DFT results

Compound	Symmetry	Method	Theoretical smallest direct gap [eV]	measured
cubic perovskite lead metastannate	-	PBE	2.546	PbSnO3 (Fd-3m): band gap = 2.8 eV (powder, UV-vis diffuse reflectance)
gallium aluminum nitride (Ga2AlN3)	No. 8	MS2	2.544	Ga2AlN3 (alloy, P63mc): band gap = 4.09 eV (film, photoluminescence peak)